Computed values

Q: What does PET-OMat-S (machine-learned potential) give for Co3PdNi4 [Cm] (remark: without LO-TO splitting)?
A: The ω_max(Γ) is 286 1/cm.

Q: What does PBEsol give for Y₂ZnSnN₄ (yttrium zinc tin nitride) [#6] (remark: without LO-TO splitting)?
A: The ω_max(Γ) is 605 1/cm.

Task: estimate the r²SCAN+D3(BJ) result for C₆Al₂Cl₁₀N₂S₄ [#2] (under 0.5 GPa) (remark: without LO-TO splitting).
Answer: ω_max(Γ) 1541 1/cm

Q: What does PET-OMat-S (machine-learned potential) give for CrTi₅ZrN₇ (chromium titanium zirconium nitride) [#160] (remark: without LO-TO splitting)?
A: The ω_max(Γ) is 585 1/cm.

Task: estimate the PBEsol result for CsCdZn₃As₃ (cesium cadmium zinc arsenide) [#25] (remark: without LO-TO splitting).
Answer: ω_max(Γ) 211 1/cm

Task: estimate the r2SCAN result for Ca₄SeTe₃ [#65] (remark: without LO-TO splitting).
Answer: ω_max(Γ) 242 1/cm

Q: What does optB88-vdW give for NbMoN2 [P-6m2] (remark: without LO-TO splitting)?
A: The ω_max(Γ) is 563 1/cm.

Q: What does PBEsol give for intermetallic Au₂ZnIn₃ [#224] (remark: without LO-TO splitting)?
A: The ω_max(Γ) is 170 1/cm.

Task: estimate the r2SCAN result for HfSiO₄ [#216] (uniaxial [110] strain of -2.4%) (remark: without LO-TO splitting).
Answer: ω_max(Γ) 1093 1/cm
In the lab, unstrained HfSiO4 (I41/amd) shows a highest zone-centre phonon of 1018 cm⁻¹ (Raman spectroscopy).

Q: What does SevenNet-0 (machine-learned potential) give for intermetallic TaNb₃W₂Mo₆ [#71] (remark: without LO-TO splitting)?
A: The ω_max(Γ) is 218 1/cm.

Task: estimate the r²SCAN+rVV10 result for Hf₄SnS₈Te₂ [#156] (remark: without LO-TO splitting).
Answer: ω_max(Γ) 325 1/cm

Task: estimate the r2SCAN result for EuPo [#225] (remark: without LO-TO splitting).
Answer: ω_max(Γ) 94 1/cm

Task: estimate the SevenNet-l3i5 (machine-learned potential) result for CoNiV₂As₄ (cobalt nickel vanadium arsenide) [#164] (remark: without LO-TO splitting).
Answer: ω_max(Γ) 261 1/cm

Task: estimate the PBEsol result for Na2PdS2 [Cmc21] (remark: without LO-TO splitting).
Answer: ω_max(Γ) 331 1/cm

Q: What does SevenNet-0 (machine-learned potential) give for RbLiHgSe₂ (rubidium lithium mercury selenide) [#119] (remark: without LO-TO splitting)?
A: The ω_max(Γ) is 245 1/cm.

Q: What does SevenNet-l3i5+D3(BJ) (machine-learned potential) give for TiSnZrS₃Se₃ [#146] (remark: without LO-TO splitting)?
A: The ω_max(Γ) is 315 1/cm.

Q: What does Stillinger-Weber (force field) give for Cd₂Hg₄S₅Se [#156] (remark: without LO-TO splitting)?
A: The ω_max(Γ) is 368 1/cm.

Task: estimate the HSE06 result for Rh3Ni3Cu2Al8 [P4/mmm] (remark: without LO-TO splitting).
Answer: ω_max(Γ) 387 1/cm

Q: What does PET-MAD-S 1.6 (machine-learned potential) give for HfTiSi (hafnium titanium silicide) [#129] (remark: without LO-TO splitting)?
A: The ω_max(Γ) is 345 1/cm.

Task: estimate the PBEsol result for RbSbF4 [C2] (remark: without LO-TO splitting).
Answer: ω_max(Γ) 477 1/cm

Task: estimate the MACE-MPA-0 (machine-learned potential) result for Ga₅In₂P₄Sb₃ [#160] (remark: without LO-TO splitting).
Answer: ω_max(Γ) 339 1/cm

Task: estimate the PBEsol result for intermetallic AgIn₆Sn [#123] (remark: without LO-TO splitting).
Answer: ω_max(Γ) 121 1/cm

Q: What does r²SCAN+D3(BJ) give for CCl3F3Si [C2/m] (at 2 GPa) (remark: without LO-TO splitting)?
A: The ω_max(Γ) is 1211 1/cm.

Task: estimate the SevenNet-0 (machine-learned potential) result for Li₂Nb₂SeS₅ [#8] (remark: without LO-TO splitting).
Answer: ω_max(Γ) 389 1/cm